Simulation summary

[MACE-MPA-0 (machine-learned potential)] Nb3Ni2 in I4/mmm: stiffness matrix element C44 = 69.63 GPa, Hill-averaged Poisson ratio = 0.331
[PBEsol] In2Hf2N in R-3m, rhombohedral: cell volume per atom = 18.2 Å^3/atom
[r²SCAN] Ni5Pt3Al2 in Pm: density of electronic states g(E) within roughly 0.4 eV on either side of the Fermi level = 1.139 states/eV per atom, maximum zone-centre vibrational frequency of the computational cell = 332.2 cm^-1, energy of mixing ΔE_mix (reference states: Ni4Al and Pt4Al, both in space group I4/m) = -64.85 meV atom⁻¹
[PBEsol] Ti6Fe4ZnIn in I4/mmm: density of electronic states g(E) within roughly 0.4 eV on either side of the Fermi level = 0.724 states/eV per atom, GH = 71.30 GPa, Young's modulus E in the Hill approximation = 186.3 GPa, maximum zone-centre vibrational frequency of the computational cell = 344.8 cm^-1, energy of mixing ΔE_mix (reference states: Ti3Fe2Zn and Ti3Fe2In, both in space group P4/mmm) = 14.70 meV atom⁻¹, Hill-averaged Poisson ratio = 0.306
[SevenNet-l3i5 (machine-learned potential)] ordered Ga0.25Al0.75Sb0.75As0.25 in Pmm2, orthorhombic, +1.5% biaxial strain in the (100) plane, other dimensions held (remark: without LO-TO splitting): highest optical phonon frequency at Γ = 284 cm^-1
[HISS] wurtzite indium(III) arsenide, +2% uniaxial strain along [11-20]: calculated min. direct gap = 0.760 eV, elastic strain energy = 3.051 meV atom⁻¹, uniaxial stress σ (positive in tension) = 1.753 GPa [experiment: InAs (wurtzite, P63mc): band gap = 0.44 eV (nanostructure, 300 K, polarized photocurrent spectroscopy)]
[PET-OMat-S (machine-learned potential)] TaHf3O in Pm-3m, cubic, +4.5% uniaxial strain along [110], other dimensions held: minimum optical phonon frequency ω_min at the Γ point (imaginary modes negative) = 84.52 cm^-1
[MACE-MPA-0 (machine-learned potential)] Mg2NbPd3 in P4/mmm, +2% biaxial strain in the (100) plane: elastic strain energy = 7.924 meV atom⁻¹, average in-plane stress (tensile positive) = 3.890 GPa
[r²SCAN] Pd3In in Pm-3m: minimum optical phonon frequency ω_min at the Γ point (imaginary modes negative) = 119.0 cm^-1, e-ph coupling constant = 0.260, electron mean free path at 300 K = 12.49 nm
[MACE-MPA-0 (machine-learned potential)] Ga3Ni2Ru in P4/mmm, tetragonal: minimum optical phonon frequency ω_min at the Γ point (imaginary modes negative) = 83.87 cm^-1
[r²SCAN] In2Ga4PAs5 in Pmm2, -2.4% uniaxial strain along [001]: calculated min. direct gap = 0.730 eV
[MACE-MPA-0 (machine-learned potential)] ZrSr6O8 in Fm-3m, cubic: cell volume per atom = 17.8 Å^3/atom